First-principles data

With PBE+D3(BJ), we obtain for a sheet of plumbous iodide (PbI2) (isotropic in-plane strain of +1%) (remark: without LO-TO splitting) a top optical phonon of 123 cm-1.
With r²SCAN, we obtain for Sb3AsSe3 [R3m, no. 160] (remark: without LO-TO splitting) a top optical phonon of 239 cm-1.
Calculations on TiCoNiAl [P4mm, no. 99] with GGA-PBEsol (remark: without LO-TO splitting) yield a top optical phonon of 359 cm-1.
With rev-vdW-DF2, we obtain for SnGeO4 [Cmmm, no. 65] (remark: without LO-TO splitting) a top optical phonon of 737 cm-1.
With PET-OMat-S (machine-learned potential), we obtain for CdSiN2 [R3m, no. 160] (same cell size and shape as ZnSiN2) (remark: without LO-TO splitting) a top optical phonon of 1189 cm-1.
With r²SCAN, we obtain for MoRu [P-6m2, no. 187] (at 7.5 GPa) (remark: without LO-TO splitting) a top optical phonon of 163 cm-1.
Calculations on indium(II) sulfide (InS) [R3m, no. 160] with PBE+D3(BJ) (remark: without LO-TO splitting) yield a top optical phonon of 289 cm-1. Measurements on InS (Pnnm) find a highest zone-centre phonon of 317.6 cm⁻¹ (single crystal, 300 K, Raman scattering).
Calculations on delafossite AgInO2 [R-3m] with SevenNet-0 (machine-learned potential) (remark: without LO-TO splitting) yield a top optical phonon of 545 cm-1. As measured, it has a highest zone-centre phonon of 614 cm⁻¹ (3-layer polytype, powder, Raman).